Computed values

As measured, InN (Fm-3m) has a bulk modulus of 170 GPa. We ran PBEsol on B1 indium nitride and found that its bulk modulus is 180 GPa.
We ran PBEsol on ordered Ga$_{0.5}$Al$_{0.5}$As (space group Pmc2$_{1}$) and found that its bulk modulus is 71 GPa.
We ran PET-MAD-S 1.6+D3(BJ) (machine-learned potential) on Li2ScBiS4 (space group C2/m) and found that its bulk modulus is 51 GPa.
When In2GaAlSb4 (space group R3m) is calculated with PET-OMat-S (machine-learned potential), the bulk modulus is 42 GPa.